Simulation summary

## monoclinic Ga6In6P9Sb2As in Pm
PET-OMat-S (machine-learned potential) results
isotropic shear modulus μ (Hill approximation): 33.23 GPa
isotropic Young's modulus in the Voigt–Reuss–Hill (VRH) scheme: 83.79 GPa
largest normal-mode wavenumber at the simulation cell's Brillouin-zone center: 336.9 cm-1
mixing energy relative to In2Ga2P3As and In2Ga2P3Sb in the Pmm2 structure: 2.690 meV per atom

## monoclinic NbYO4 in P2/c
SevenNet-0 (machine-learned potential) results
isotropic shear modulus μ (Hill approximation): 56.37 GPa
isotropic Young's modulus in the Voigt–Reuss–Hill (VRH) scheme: 148.3 GPa
Poisson's ratio from the Hill-averaged bulk and shear moduli: 0.316
longitudinal sound velocity v_l (polycrystalline): 6.246 km s⁻¹
transverse sound velocity v_t of the polycrystalline aggregate: 3.242 km s⁻¹
Debye temperature from elastic constants: 463.2 K

## La2GeI2 in C2/m
PBE+D3(BJ) results
isotropic shear modulus μ (Hill approximation): 13.90 GPa
isotropic Young's modulus in the Voigt–Reuss–Hill (VRH) scheme: 35.00 GPa
Poisson's ratio from the Hill-averaged bulk and shear moduli: 0.259

## AlN in F-43m
PBEsol+D3 results
isotropic shear modulus μ (Hill approximation): 118.3 GPa
isotropic Young's modulus in the Voigt–Reuss–Hill (VRH) scheme: 297.0 GPa
C11: 286.7 GPa
C12: 159.7 GPa
C44: 179.3 GPa
largest normal-mode wavenumber at the simulation cell's Brillouin-zone center: 714.3 cm-1
experimental value: AlN (P63mc): shear modulus = 131 GPa (ceramic, average over several tests, plate impact tests); AlN (phase not stated): Young's modulus = 320 GPa (ceramic, density 3.0 g/cm3)

## rhombohedral Zn5S2Se2Te in R3m
Stillinger-Weber (force field) results
isotropic shear modulus μ (Hill approximation): 34.24 GPa
isotropic Young's modulus in the Voigt–Reuss–Hill (VRH) scheme: 91.20 GPa
C11: 155.5 GPa
C12: 76.47 GPa
C13: 58.77 GPa
C33: 123.6 GPa

## 1T-HfSe2 in P-3m1
PET-OMat-S+D3(BJ) (machine-learned potential) results
isotropic shear modulus μ (Hill approximation): 28.67 GPa
isotropic Young's modulus in the Voigt–Reuss–Hill (VRH) scheme: 69.32 GPa
C11: 123.2 GPa
C12: 27.46 GPa
C13: 11.41 GPa
C33: 49.68 GPa

## monoclinic Ni3PdSi4 in P21/m
PET-OMat-S (machine-learned potential) results
isotropic shear modulus μ (Hill approximation): 57.03 GPa
isotropic Young's modulus in the Voigt–Reuss–Hill (VRH) scheme: 152.6 GPa
Poisson's ratio from the Hill-averaged bulk and shear moduli: 0.338
longitudinal sound velocity v_l (polycrystalline): 6.049 km s⁻¹
transverse sound velocity v_t of the polycrystalline aggregate: 2.991 km s⁻¹
Debye temperature from elastic constants: 426.7 K

## rhombohedral Bi2TeSe in R-3m
PET-OMat-S (machine-learned potential) results
isotropic shear modulus μ (Hill approximation): 15.10 GPa
isotropic Young's modulus in the Voigt–Reuss–Hill (VRH) scheme: 40.93 GPa
C11: 86.33 GPa
C12: 53.27 GPa
C13: 36.47 GPa
C33: 43.73 GPa

## rhombohedral In2TeSe in R3m
MACE-MPA-0+D3(BJ) (machine-learned potential) results
isotropic shear modulus μ (Hill approximation): 11.76 GPa
isotropic Young's modulus in the Voigt–Reuss–Hill (VRH) scheme: 30.45 GPa
C11: 51.26 GPa
C12: 18.42 GPa
C13: 12.08 GPa
C33: 38.25 GPa

## monoclinic Cr2Ti3ZrN6 in P2/m
MACE-MPA-0 (machine-learned potential) results
isotropic shear modulus μ (Hill approximation): 109.6 GPa
isotropic Young's modulus in the Voigt–Reuss–Hill (VRH) scheme: 283.6 GPa
Poisson's ratio from the Hill-averaged bulk and shear moduli: 0.293

## TaNb2W3C5 in Cm
PET-MAD-S 1.6 (machine-learned potential) results
isotropic shear modulus μ (Hill approximation): 137.7 GPa
isotropic Young's modulus in the Voigt–Reuss–Hill (VRH) scheme: 353.5 GPa
largest normal-mode wavenumber at the simulation cell's Brillouin-zone center: 678.3 cm-1
mixing energy relative to Nb3W3C5 and Ta3W3C5 in the Cm structure: 1.850 meV per atom
Poisson's ratio from the Hill-averaged bulk and shear moduli: 0.284
longitudinal sound velocity v_l (polycrystalline): 5.931 km s⁻¹

## Si3Ge2Sn in P3m1
MACE-MPA-0 (machine-learned potential) results
isotropic shear modulus μ (Hill approximation): 32.09 GPa
isotropic Young's modulus in the Voigt–Reuss–Hill (VRH) scheme: 83.32 GPa
C11: 115.1 GPa
C12: 48.92 GPa
C13: 41.86 GPa
C33: 124.8 GPa

## rhombohedral Ge5Si3C2 in R3m
MACE-MPA-0 (machine-learned potential) results
isotropic shear modulus μ (Hill approximation): 33.50 GPa
isotropic Young's modulus in the Voigt–Reuss–Hill (VRH) scheme: 87.89 GPa
C11: 128.1 GPa
C12: 58.86 GPa
C13: 46.42 GPa
C33: 140.4 GPa

## Hf3TiS8 in P2/m
SevenNet-0+D3(BJ) (machine-learned potential) results
isotropic shear modulus μ (Hill approximation): 25.74 GPa
isotropic Young's modulus in the Voigt–Reuss–Hill (VRH) scheme: 64.95 GPa
Poisson's ratio from the Hill-averaged bulk and shear moduli: 0.262

## orthorhombic Sn3Co2Fe in Pmma
PET-OMat-S (machine-learned potential) results
isotropic shear modulus μ (Hill approximation): 25.00 GPa
isotropic Young's modulus in the Voigt–Reuss–Hill (VRH) scheme: 69.23 GPa

## Nb3CN2 in Immm
PET-MAD-S 1.6 (machine-learned potential) results
isotropic shear modulus μ (Hill approximation): 116.2 GPa
isotropic Young's modulus in the Voigt–Reuss–Hill (VRH) scheme: 305.5 GPa

## tetragonal Ni9PtFe2 in P4/mmm
MACE-MPA-0 (machine-learned potential) results
isotropic shear modulus μ (Hill approximation): 97.27 GPa
isotropic Young's modulus in the Voigt–Reuss–Hill (VRH) scheme: 253.1 GPa
C11: 293.0 GPa
C12: 172.2 GPa
C13: 168.5 GPa
C33: 303.5 GPa

## trigonal SnSi5C6 in P3m1
SevenNet-l3i5+D3(BJ) (machine-learned potential) results
isotropic shear modulus μ (Hill approximation): 113.6 GPa
isotropic Young's modulus in the Voigt–Reuss–Hill (VRH) scheme: 289.6 GPa
C11: 383.9 GPa
C12: 166.8 GPa
C13: 99.69 GPa
C33: 433.1 GPa

## In3GaSe3S in Pm
SevenNet-l3i5+D3(BJ) (machine-learned potential) results
isotropic shear modulus μ (Hill approximation): 12.09 GPa
isotropic Young's modulus in the Voigt–Reuss–Hill (VRH) scheme: 32.00 GPa
Poisson's ratio from the Hill-averaged bulk and shear moduli: 0.324

## tetragonal GaAlCdS4 in I-4
PET-OMAD-S (machine-learned potential) results
isotropic shear modulus μ (Hill approximation): 23.22 GPa
isotropic Young's modulus in the Voigt–Reuss–Hill (VRH) scheme: 58.62 GPa
C11: 62.90 GPa
C12: 29.04 GPa
C13: 32.77 GPa
C33: 55.23 GPa

## orthorhombic Ga4InP2Sb3 in Imm2
PET-MAD-S 1.6 (machine-learned potential) results
isotropic shear modulus μ (Hill approximation): 33.08 GPa
isotropic Young's modulus in the Voigt–Reuss–Hill (VRH) scheme: 82.87 GPa
largest normal-mode wavenumber at the simulation cell's Brillouin-zone center: 346.7 cm-1
mixing energy relative to In5P2Sb3 and Ga5P2Sb3 in the Imm2 structure: 12.40 meV per atom
Poisson's ratio from the Hill-averaged bulk and shear moduli: 0.253
empirically predicted hardness H_V: 4.995 GPa

## monoclinic Al4Ni3 in C2/m
MEAM (force field) results
remark: doubtful: it relaxed to a cell whose proportions differ from the given one's by over 8%
isotropic shear modulus μ (Hill approximation): 45.69 GPa
isotropic Young's modulus in the Voigt–Reuss–Hill (VRH) scheme: 120.9 GPa

## orthorhombic Al4GaAs5 in Imm2
PET-OMat-S+D3(BJ) (machine-learned potential) results
isotropic shear modulus μ (Hill approximation): 39.75 GPa
isotropic Young's modulus in the Voigt–Reuss–Hill (VRH) scheme: 100.7 GPa
Poisson's ratio from the Hill-averaged bulk and shear moduli: 0.267
empirically predicted hardness H_V: 6.003 GPa
longitudinal sound velocity v_l (polycrystalline): 5.574 km s⁻¹
transverse sound velocity v_t of the polycrystalline aggregate: 3.144 km s⁻¹

## cubic perovskite CaCsF3 in Pm-3m
SevenNet-l3i5 (machine-learned potential) results
isotropic shear modulus μ (Hill approximation): 26.98 GPa
isotropic Young's modulus in the Voigt–Reuss–Hill (VRH) scheme: 67.45 GPa
C11: 90.22 GPa
C12: 22.33 GPa
C44: 23.13 GPa
experimental value: shear modulus = 30.6 GPa (Voigt average of measured elastic constants), C11 = 102 GPa, C12 = 25.3 GPa, C44 = 25.5 GPa